- Sr₂Ni₂SnSi₃ (strontium nickel tin silicide) (space group Cm), +1.5% uniaxial strain along [100]: DFT-r2SCAN lattice parameter a 8.964 Å, lattice parameter b 8.322 Å, c-axis length 8.824 Å, density 5.169 g/cm^3, average nearest-neighbor distance ⟨d_NN⟩ 2.570 Å, shortest bond length from Sr to its first coordination sphere 3.152 Å
- Rh-Pt compound Rh₃Pt₄ (space group Immm), -2.4% uniaxial strain along [001]: DFT-r2SCAN lattice parameter a 2.761 Å, lattice parameter b 3.919 Å, c-axis length 18.80 Å, density 17.78 g/cm^3, average nearest-neighbor distance ⟨d_NN⟩ 2.670 Å, shortest bond length from Rh to its first coordination sphere 2.664 Å
- NiIrGe₂ (nickel iridium germanide) (space group P2₁/c), -2.25% biaxial strain in the (001) plane: DFT-r2SCAN lattice parameter a 6.696 Å, lattice parameter b 5.979 Å, c-axis length 5.640 Å, density 11.65 g/cm^3, average nearest-neighbor distance ⟨d_NN⟩ 2.385 Å, shortest bond length from Ge to its first coordination sphere 2.350 Å
- Ba-Ga-Bi compound Ba₂GaBi₂ (space group Cmc2₁): DFT-r2SCAN lattice parameter a 4.940 Å, lattice parameter b 17.94 Å, c-axis length 9.150 Å, density 6.245 g/cm^3, average nearest-neighbor distance ⟨d_NN⟩ 3.152 Å
- SrCaCo₄C₄ (strontium calcium cobalt carbide) (space group I422): DFT-r2SCAN lattice parameter a 6.079 Å, c-axis length 8.167 Å, density 4.527 g/cm^3, average nearest-neighbor distance ⟨d_NN⟩ 2.031 Å
- CS₂ (space group Cmce), -2.4% biaxial strain in the (001) plane: HSE06+D3 lattice parameter a 6.475 Å, lattice parameter b 5.439 Å, density 1.445 g/cm^3, average nearest-neighbor distance ⟨d_NN⟩ 1.542 Å, shortest bond length from C to its first coordination sphere 1.542 Å, longest C bond length in the first coordination shell 1.542 Å; vs experimental value: CS2 (Cmce): a = 6.344, b = 5.524, c = 8.997 Å (single crystal, 143 K, single-crystal X-ray diffraction, on the paper's own axes); unstrained CS2 (Cmce): density = 1.554 g/cm³
- In₃AsSb₂ (space group Cm), +1.6% uniaxial strain along [010]: DFT-PBEsol lattice parameter a 6.480 Å, lattice parameter b 5.791 Å, c-axis length 8.371 Å, density 7.229 g/cm^3, average nearest-neighbor distance ⟨d_NN⟩ 2.894 Å, shortest bond length from In to its first coordination sphere 2.817 Å
- HfTi₄N₅ (hafnium titanium nitride) (space group Immm), -0.5% uniaxial strain along [010]: DFT-r2SCAN lattice parameter a 3.048 Å, lattice parameter b 4.286 Å, c-axis length 15.24 Å, density 7.339 g/cm^3, average nearest-neighbor distance ⟨d_NN⟩ 2.127 Å, shortest bond length from Ti to its first coordination sphere 2.112 Å
- CdBi2O6 (space group P-31m), at 7.5 GPa: DFT-r2SCAN lattice parameter a 5.509 Å, c-axis length 4.557 Å, density 8.685 g/cm^3, average nearest-neighbor distance ⟨d_NN⟩ 2.119 Å, mean bond length between the Cd site and its 6 nearest neighbours 2.278 Å
- Ba₆MgPbO₂ (barium magnesium lead oxide) (space group Fm3̄m): DFT-r2SCAN lattice parameter a 11.07 Å, density 5.323 g/cm^3, average nearest-neighbor distance ⟨d_NN⟩ 2.997 Å, shortest bond length from Ba to its first coordination sphere 2.768 Å, longest Ba bond length in the first coordination shell 2.768 Å
- CV₂ (space group P3̄m1), +2.4% uniaxial strain along [0001]: DFT-r2SCAN lattice parameter a 2.866 Å, c-axis length 4.610 Å, density 5.769 g/cm^3, average nearest-neighbor distance ⟨d_NN⟩ 2.022 Å, shortest bond length from C to its first coordination sphere 2.022 Å, longest C bond length in the first coordination shell 2.022 Å; vs experimental value: unstrained CV2 (Mo2C type, P-3m1): a = 2.9, c = 4.587 Å, density = 5.75 g/cm³ (x-ray)
- CsAsS₃ (space group Immm): DFT-HSE06 lattice parameter a 7.410 Å, lattice parameter b 9.326 Å, c-axis length 9.943 Å, density 2.939 g/cm^3, average nearest-neighbor distance ⟨d_NN⟩ 2.457 Å
- SnO (tin oxide), two-dimensional crystal: DFT-PBEsol lattice parameter a 3.782 Å, average nearest-neighbor distance ⟨d_NN⟩ 2.228 Å, thickness between the outermost atoms 2.355 Å
- Te3As4 (space group R-3m), -2.4% biaxial strain in the (0001) plane: r²SCAN+D3(BJ) lattice parameter a 3.891 Å, c-axis length 40.62 Å, density 6.385 g/cm^3, average nearest-neighbor distance ⟨d_NN⟩ 2.747 Å, shortest bond length from As to its first coordination sphere 2.574 Å, longest As bond length in the first coordination shell 2.944 Å
- IrAlO₄ (iridium aluminum oxide) (space group I4₁md): DFT-r2SCAN lattice parameter a 6.270 Å, c-axis length 5.979 Å, density 8.001 g/cm^3, average nearest-neighbor distance ⟨d_NN⟩ 1.890 Å, shortest bond length from Ir to its first coordination sphere 1.919 Å, longest Ir bond length in the first coordination shell 1.979 Å
- YbFe₂O₄ (ytterbium iron oxide) (space group C2/m): DFT-r2SCAN lattice parameter a 5.853 Å, lattice parameter b 3.370 Å, c-axis length 8.774 Å, density 6.878 g/cm^3, average nearest-neighbor distance ⟨d_NN⟩ 1.908 Å, lattice angle β of the conventional cell 103.4 deg